Measurements on Cu2Sb (P4/nmm) find a volume of 16.28 Å³/atom (diffraction). revPBE+D3 gives Cu₂Sb (P4/nmm) a V/N of 15.3 A^3/atom. Experiment gives Lu (P63/mmc) a volume of 29.50 Å³/atom (diffraction). PBEsol, at 300 K with vibrations, on the crystal relaxed again in that predicts that Lu (P6₃/mmc) has a V/N of 27.7 A^3/atom. PBE0 predicts that B19 MoPt has a V/N of 14.9 A^3/atom. As measured, MnS (Fm-3m) has a volume of 17.82 Å³/atom (diffraction). r2SCANh gives rock salt MnS a V/N of 17.5 A^3/atom. When SmRh2 (Fd-3m) is measured, the volume is 17.86 Å³/atom (diffraction). LDA predicts that C15 SmRh₂ has a V/N of 17.1 A^3/atom. Experiment gives K2FeGe3Se8 (P21) a volume of 28.22 Å³/atom (153 K, diffraction). PBE0 predicts that K₂FeGe₃Se₈ (P2₁) has a V/N of 30.9 A^3/atom. In experiments on AgGaO2 (Pna21), the volume is 13.59 Å³/atom (293 K, diffraction). BEEF-vdW predicts that alpha-AgGaO₂ (R3̄m) has a V/N of 12.8 A^3/atom. In experiments on RbCaF3 (Pm-3m), the volume is 17.56 Å³/atom (diffraction). PBEsol gives cubic perovskite RbCaF₃ a V/N of 17.5 A^3/atom. When Pb (Fm-3m) is measured, the volume is 30.32 Å³/atom (diffraction). r2SCAN gives Pb (Fm-3m) a V/N of 31.2 A^3/atom. In the lab, K3Ta2AsSe11 (Cc) shows a volume of 27.78 Å³/atom (diffraction). optB88-vdW gives K3Ta2AsSe11 (Cc) a V/N of 28.0 A^3/atom. When Ni2Si (Pnma) is measured, the volume is 10.92 Å³/atom (diffraction). PET-OMat (a learned potential that was trained on PBE), at its own relaxed structure and not DFT's gives Ni2Si (Pnma) a V/N of 10.9 A^3/atom. Experiment gives AgCd2GaS4 (Pmn21) a volume of 23.30 Å³/atom (293 K, diffraction). PBE gives AgCd₂GaS₄ (Pmn2₁) a V/N of 24.1 A^3/atom. In the lab, PrB6 (Pm-3m) shows a volume of 10.00 Å³/atom (diffraction). optB86b-vdW gives PrB₆ (Pm3̄m) a V/N of 10.1 A^3/atom. BLYP predicts that BeAl6O10 (P21/c) has a V/N of 9.1 A^3/atom. Experiment gives Bi2Fe4O9 (Pbam) a volume of 13.43 Å³/atom (diffraction). r2SCAN gives Bi2Fe4O9 (Pbam) a V/N of 13.6 A^3/atom. Experiment gives NbAu2 (P6/mmm) a volume of 16.69 Å³/atom (diffraction). vdW-DF2 predicts that NbAu2 (P6/mmm) has a V/N of 19.3 A^3/atom. rev-vdW-DF2 predicts that Sc₅Ga₃ (P6₃/mcm) has a V/N of 20.7 A^3/atom. In the lab, AuSn (P63/mmc) shows a volume of 22.35 Å³/atom (diffraction). B3LYP gives delta-AuSn (P63/mmc) a V/N of 24.9 A^3/atom. Experimentally, BaNiF4 (Cmc21) has a volume of 14.59 Å³/atom (296 K, diffraction). PBE0 gives BaNiF₄ (Cmc2₁) a V/N of 14.8 A^3/atom. LDA predicts that K₃NaSn₃Se₈ (P4/nbm) has a V/N of 28.0 A^3/atom. Experimentally, NaV2O4 (C2/c) has a volume of 11.58 Å³/atom (293 K, diffraction). B3LYP predicts that NaV2O4 (C2/c) has a V/N of 12.1 A^3/atom. r2SCAN gives hexagonal Pd2Ge (P-62m) a V/N of 15.2 A^3/atom. When CuInTe2 (I-42d) is measured, the volume is 29.33 Å³/atom (diffraction). RPBE gives chalcopyrite CuInTe₂ a V/N of 32.6 A^3/atom. As measured, NaIO4 (I41/a) has a volume of 14.18 Å³/atom (diffraction). PBEsol gives scheelite-type NaIO4 (I41/a) a V/N of 14.0 A^3/atom.